First-principles data

formula  space group  system  method  remark  formation energy [eV/atom]  observed
Sc6O3N2  C2/m, No. 12  -  SevenNet-l3i5 (machine-learned potential)  -  -2.4  -
titanium selenide (TiSe2)  P42/mnm, No. 136  -  PBEsol  -  -1.0  -
Hf2Co3Si4  P-3m1  -  N12  -  -0.5  -
lithium iron selenide (LiFeSe2)  R-3m, No. 166  -  PBEsol  -  -0.6  -
Sb2B2N3P  R3m, No. 160  -  MS-B86bl  doubtful: it includes the strain energy of another functional's geometry  0.2  -
barium tin zirconium oxide (BaSnZr2O6)  Amm2, No. 38  -  MACE-MPA-0 (machine-learned potential)  -  -3.0  -
fluorite-type SiO2  -  -  RPA@r²SCAN  -  -1.8  SiO2 (quartz, P3121): formation enthalpy = -217.5 kcal/mol (298 K)
Hf3ZrBi2As2  P3m1  -  PBEsol  -  -0.7  -
Nb2Co3Cu intermetallic  R-3m, No. 166  -  PBEsol  -  -0.1  -
Cu2HgSiSeS2Te  Cm, No. 8  -  r2SCAN  -  -0.4  -
CaAu3Ga  I4mm  -  MACE-MPA-0 (machine-learned potential)  -  -0.5  -
strontium manganese niobium oxide (Sr2MnNbO6)  Fm-3m, No. 225  starting from the Fm-3m structure  LDA  doubtful: it includes the strain energy of another functional's geometry  -3.1  -
calcium magnesium carbide (Ca3MgC6)  Pm, No. 6  -  rSCAN  doubtful: it includes the strain energy of another functional's geometry  -0.2  -
RbSbTe2  R3m, No. 160  -  vdW-DF2  -  -0.6  -
Hf2MnPt9 intermetallic  P4/mmm, No. 123  moments aligned ferromagnetically  r2SCAN  doubtful: it includes the strain energy of another functional's geometry  -1.0  -
Ge2Sb4SeTe7  Pm, No. 6  -  rev-vdW-DF2  -  -0.1  -
Ni5GeS2  I4/mmm, No. 139  -  N12  doubtful: it includes the strain energy of another functional's geometry  -0.4  -
strontium silver iridium fluoride (SrAg2IrF8)  P2/m, No. 10  -  LDA  doubtful: it includes the strain energy of another functional's geometry  -2.2  -
Co2MnGa intermetallic  P4/mmm, No. 123  67% unlike-species pairs, P4/mmm ordering  PBEsol  -  -0.2  Co2MnGa (Fm-3m): formation enthalpy = -120 kJ/mol (powder, 298 K, high-temperature direct synthesis calorimetry)
yttrium cobalt indium sulfide (Y3CoInS7)  P63, No. 173  -  r2SCAN  doubtful: it includes the strain energy of another functional's geometry  -1.7  -
magnesium silver bromide (Mg2AgBr5)  Cmcm, No. 63  -  PET-MAD-S 1.6 (machine-learned potential)  -  -1.4  -
RbKSnCl6  I-4  -  PBEsol  -  -1.5  -
ZrNbPt12Sb2  I4/mmm  -  HSE06  -  -0.6  -
B2Al2NP3  P3m1, No. 156  -  PBEsol  -  -0.5  -